Compound; Space group; Case; Theory; Remark; Result; lab value
Hf3Zr2C2N3; Cm, #8; -; rev-vdW-DF2; -; D(E) averaged from about 0.4 eV below to about 0.4 eV above EF 0.241 states/eV per atom; -
Mg2ScZn; F-43m, #216; neutral Sc-on-Mg antisite defect (next to 4 Mg and 4 Zn), 32 atoms/cell; r²SCAN+D3(BJ); -; D(E) averaged from about 0.4 eV below to about 0.4 eV above EF 0.442 states/eV per atom; -
Ti2ZnN MAX phase; -; Au-for-Ti substitution, 25% Au doping; SOGGA; -; D(E) averaged from about 0.4 eV below to about 0.4 eV above EF 0.371 states/eV per atom; -
LaRhSn; P31m, #157; -; r2SCAN meta-GGA; -; D(E) averaged from about 0.4 eV below to about 0.4 eV above EF 0.589 states/eV per atom; -
chalcopyrite CuGaSe2(110) surface; I-42d, #122; film 7.9 angstroms in thickness; HSE06 hybrid DFT; -; electron affinity (EA) 3.66 eV; CuGaSe2 (I-42d): electron affinity = 4 eV
SrAlSiH; P3m1, #156; -; HLE17; -; theoretical minimum direct band gap 1.576 eV; -
SrMoO4; C2/c, #15; Au-for-Mo substitution, substitution level 1/4; optB88-vdW; -; "net spin magnetic moment per cell 3 μ_B; max. atomic spin moment ms 0.585 μ_B"; -
Sn2SSe3; Pmn2_1, #31; two-dimensional crystal, 1 layer thick; PBEsol+D3; doubtful; IP 6.06 eV; -
scheelite-type BaWO4; -; Ir-for-W substitution, substitution level 1/4; LAK; -; "net spin magnetic moment per cell 1 μ_B; max. atomic spin moment ms 0.489 μ_B"; -
ScNiF5; C2/c; neutral F vacancy (3-fold site), 28-atom cell; r2SCAN meta-GGA; not the ground state; "mean radial shift ⟨Δr⟩ of the defect's first neighbours (negative if inward) -0.174 Å; largest displacement of a host atom 0.292 Å"; -
Nb4SnC2P; P-6m2, #187; In-for-Sn substitution, substitution level 1/4; r2SCAN meta-GGA; -; D(E) averaged from about 0.4 eV below to about 0.4 eV above EF 0.413 states/eV per atom; -
MgCdHg3Te5(010) surface; Imm2, #44; film 9.2 angstroms in thickness; MS1; doubtful: it includes the strain energy of another functional's geometry; surface energy per unit area 0.18 J m-2; -
V5Cr6MoGe4; C2, #5; -; DFT (PBEsol); -; "D(E) averaged from about 0.4 eV below to about 0.4 eV above EF 0.589 states/eV per atom; formation energy referenced to the R32 phases of Cr3Mo3Ge2 and V3Cr3Ge2 -2.808 meV/atom"; -
AgZn2Ga(11-20) surface; R3m, #160; film 5.8 angstroms in thickness; DFT (PBEsol); doubtful; workfunction 4.32 eV; -
YGe(001) surface; I4_1/amd, #141; film 21.3 angstroms in thickness; r²SCAN+rVV10; doubtful: it includes the strain energy of another functional's geometry; surface energy per unit area 1.13 J m-2; -
BaFe2Al9; P6/mmm, #191; neutral B in an interstitial position, 24 atoms/cell; DFT-LDA; -; D(E) averaged from about 0.4 eV below to about 0.4 eV above EF 0.364 states/eV per atom; -
CdHgZn3Te5; Cm, #8; -; r2SCAN meta-GGA; -; ΔHf -0.48 eV atom⁻¹; -
Rb2CuAuCl2Br4; I4/mmm, #139; -; HSE06 hybrid DFT; doubtful: it includes the strain energy of another functional's geometry; ΔHf -1.08 eV atom⁻¹; -
MgYO4; Cm, #8; -; r2SCAN meta-GGA; -; atomic volume 11.8 Å3/atom; -
PdSi3P4; I-42m; -; r2SCAN meta-GGA; -; "theoretical widest band gap in the vicinity of the Fermi level 0.475 eV; theoretical occupied-unoccupied gap 0.475 eV"; -
CrRh5(10-10) surface; P-62m, #189; film 8.0 angstroms in thickness; HSE12s; doubtful: it includes the strain energy of another functional's geometry; surface energy per unit area 2.43 J m-2; -
V2Pt2SSe7; Pm, #6; -; HISS; -; max. atomic spin moment ms 1.379 μ_B; -
Co4Ni5; I4/mmm; (100) surface, 11.0 Å film; DFT (PBEsol); -; surface energy per unit area 2.82 J m-2; -
ScZn2BiO6; R3, #146; neutral Sc-on-Zn antisite defect (site 1 of 2), 40 atoms per supercell, pure elements as reference; HSE06 hybrid DFT; doubtful: it includes the strain energy of another functional's geometry; formation energy E_f -5.46 eV; -
AgCu4(001) surface; C2/m, #12; film 12.4 angstroms in thickness; rev-vdW-DF2; -; workfunction 4.61 eV; -
MgCu3Zn2(10-10) surface; P6_3/mmc, #194; film 10.8 angstroms in thickness; HSE03; -; D(E) averaged from about 0.2 eV below to about 0.2 eV above EF 0.305 states/eV per atom; -
SnPt3S4Se4; Cm; sheet, 2 layers; HSE06+D3(BJ); doubtful; electron affinity (EA) 4.90 eV; -
ZrCuSn(11-20) surface; P-6m2, #187; film 6.6 angstroms in thickness; DFT (PBEsol); -; surface energy per unit area 1.63 J m-2; -
Sc2CoSi2; C2/m; (010) surface, 3.9 Å film; HSE06 hybrid DFT; doubtful: it includes the strain energy of another functional's geometry; surface energy per unit area 2.04 J m-2; -
Hf6Ir5Rh; P-1, #2; neutral interstitial Hf, 24 atoms per supercell, pure elements as reference; optB88-vdW; doubtful: it includes the strain energy of another functional's geometry; formation energy E_f 5.73 eV; -
SnMoTe4; P-6m2, #187; -; DFT-LDA; doubtful; D(E) averaged from about 0.4 eV below to about 0.4 eV above EF 0.398 states/eV per atom; -
SrZnO2; R-3m; -; vdW-DF-cx; -; atomic volume 18.6 Å3/atom; SrZnO2 (Pnma): volume = 13.90 Å³/atom (diffraction)